{"formula": "Au5InSb", "sg": "P4/mmm", "xc": "r²SCAN", "mean atomic volume [A^3/atom]": 20.3}
{"formula": "AuNi2Ca6", "sg": "Immm", "xc": "r²SCAN", "mean atomic volume [A^3/atom]": 27.4}
{"formula": "PdRhNiV", "sg": "I-4m2", "xc": "r²SCAN", "mean atomic volume [A^3/atom]": 13.0}
{"formula": "OsGd6O12", "sg": "R-3", "xc": "r²SCAN", "mean atomic volume [A^3/atom]": 14.1}
{"formula": "Ni2Gd3", "sg": "C2/m", "xc": "r²SCAN", "mean atomic volume [A^3/atom]": 23.1, "lab value": "volume 23.18 Å³/atom (293 K, diffraction)"}
{"formula": "NiFe6Ge", "sg": "C2/m", "xc": "r²SCAN", "mean atomic volume [A^3/atom]": 11.9}
{"formula": "Zn10Pd2Y", "sg": "Fmmm", "xc": "r²SCAN", "mean atomic volume [A^3/atom]": 15.5}
{"formula": "Rh2CoW", "sg": "Amm2", "xc": "r²SCAN", "mean atomic volume [A^3/atom]": 13.4}
{"formula": "Pt5CuZn6", "sg": "Cmmm", "xc": "r²SCAN", "mean atomic volume [A^3/atom]": 13.9}
{"formula": "Cs4PbO4", "sg": "P21/c", "xc": "r2SCAN+rVV10", "mean atomic volume [A^3/atom]": 26.0, "lab value": "volume 26.64 Å³/atom (diffraction)"}
{"formula": "RhK5O4F2", "sg": "Amm2", "xc": "r²SCAN", "mean atomic volume [A^3/atom]": 19.3}
{"formula": "C24H24Cu2N6O12", "sg": "P-1", "xc": "r2SCAN+rVV10", "mean atomic volume [A^3/atom]": 8.9}
{"formula": "KCuPaSe4", "sg": "P21/m", "xc": "r2SCAN+rVV10", "mean atomic volume [A^3/atom]": 24.9}
{"formula": "Fe3WP6O24", "sg": "R3", "xc": "r2SCAN+U", "mean atomic volume [A^3/atom]": 13.4}
{"formula": "NbZrLaN3", "sg": "P2_1/m", "xc": "r²SCAN", "mean atomic volume [A^3/atom]": 13.4}
{"formula": "BaMnS3", "sg": "Pnma", "xc": "r²SCAN", "mean atomic volume [A^3/atom]": 22.6}
{"formula": "Pt4Sc3Ge4", "sg": "Immm", "xc": "r²SCAN", "mean atomic volume [A^3/atom]": 17.1}
{"formula": "Rb4Y3ScTe8", "sg": "R-3m", "xc": "r2SCAN+rVV10", "mean atomic volume [A^3/atom]": 36.0}
{"formula": "In2CoMg6", "sg": "P-62m", "xc": "r²SCAN", "mean atomic volume [A^3/atom]": 20.7}
{"formula": "C2H12F5N6Sb", "sg": "C2/m", "xc": "r2SCAN+rVV10", "mean atomic volume [A^3/atom]": 10.0, "lab value": "volume 10.76 Å³/atom (295 K, diffraction)"}
{"formula": "Ir3SrBa4O12", "sg": "C2/m", "xc": "r²SCAN", "mean atomic volume [A^3/atom]": 15.3}
{"formula": "LaHgTc2O8", "sg": "P-3m1", "xc": "r2SCAN+rVV10", "mean atomic volume [A^3/atom]": 21.0}
{"formula": "Zr3N2", "sg": "R-3m", "xc": "r²SCAN", "mean atomic volume [A^3/atom]": 14.6}
{"formula": "Zn4PtPdLa2", "sg": "Amm2", "xc": "r²SCAN", "mean atomic volume [A^3/atom]": 19.9}